First-principles data

- Sr3HfTiO7 in I4mm, -0.75% axial strain in the [001] direction: DFT (PBE) calculated min. direct gap 2.169 eV
- MnWC2 in Amm2: DFT (PBE) N(E) within ~0.2 eV of E_F 0.439 states/eV per atom, average electron speed at the Fermi level 3.889 10⁵ m/s
- Tl2Ga2SeTe3 in Cmcm: DFT (PBE) average electron effective mass 0.55 m0
- defect chalcopyrite CdGa2Se4 in I-4, -0.75% equibiaxial strain in (110): PET-OMat-S (machine-learned potential) atomic volume 26.8 Å³/atom; vs experiment: unstrained CdGa2Se4 (I-4): volume 25.28 Å³/atom (diffraction)